Simulation summary

compound & space group & case & measured & theory & remark & result \\
\hline
baddeleyite-type TaNO & - & +0.8% (010) biaxial strain & unstrained TaNO (P21/c): band gap 2.5 eV (approximate value) & HSE06@PBE & - & calculated bandgap 3.3 eV \\
WMo3S8 & Pmm2 & - & - & r2SCAN+D3(BJ)-ATM+SOC & - & orientationally averaged effective hole mass (harmonic average) 0.667 m0 \\
Pt4PbBi2Sb & No. 25 & - & - & SevenNet-l3i5 (machine-learned potential) & - & bulk modulus B 100 GPa \\
SiGe & No. 53 & (001) in-plane biaxial strain of -3%, no out-of-plane cell relaxation & Si0.5Ge0.5 (diamond-type random alloy, Fd-3m): highest zone-centre phonon 490 cm⁻¹ (film, 300 K, Raman scattering) & GFN1-xTB (tight binding) & without LO-TO splitting & top zone-centre optical mode 487 cm⁻¹ \\